MoF3 (Pm-3m): theory against experiment

### Lattice constant a
| source | value | notes |
|---|---|---|
| r²SCAN | 4.108 Å | calculated |
| expt. | 3.898 Å | diffraction |

### Volume
| source | value | notes |
|---|---|---|
| HSE | 16.97 Å³/atom | calculated |
| r²SCAN | 17.33 Å³/atom | calculated |
| SCAN+rVV10 | 17.19 Å³/atom | calculated |
| r2SCAN+U | 17.36 Å³/atom | calculated |
| GGA-PBE | 17.22 Å³/atom | calculated |
| AM05 | 16.99 Å³/atom | calculated |
| r2SCAN+U+rVV10 | 17.24 Å³/atom | calculated |
| GGA-PBEsol | 16.95 Å³/atom | calculated |
| expt. | 14.81 Å³/atom | diffraction |